formula & space group & measured & method & energy of formation [eV per atom] \\
\hline
rhombohedral AlGeSe & R$\bar{3}$m, No. 166 & - & r2SCAN+rVV10 & -0.55 \\
CaRh5In4 & C2/m & - & PBEsol & -0.47 \\
orthorhombic ordered NbFeGe$_{0.5}$Si$_{0.5}$ & Pmc2$_{1}$, No. 26 & - & r2SCAN & -0.46 \\
monoclinic Mg$_{4}$Ta$_{3}$Mo$_{6}$Ga$_{2}$C$_{6}$ & C2/m, No. 12 & - & r2SCAN & -0.26 \\
CsCl-type PtAl & - & PtAl (P213): formation enthalpy = -199.9 kJ/mol (quoted from the de Boer and Pretorius compilations) & r2SCAN & -0.98 \\
hexagonal Ti$_{4}$Ge$_{2}$N$_{3}$ & P6$_{3}$/mmc, No. 194 & - & r2SCAN & -1.39 \\
orthorhombic Si$_{2}$ON$_{2}$ & Ima2, No. 46 & Si2ON2 (Cmc21): formation enthalpy = -888 kJ/mol, or -1.84 eV/atom (powder, 298.15 K, Knudsen-cell mass spectrometry) & r2SCAN & -1.82 \\
hexagonal HfMo$_{2}$O$_{8}$ & P6$_{3}$/m, No. 176 & - & r2SCAN & -2.52 \\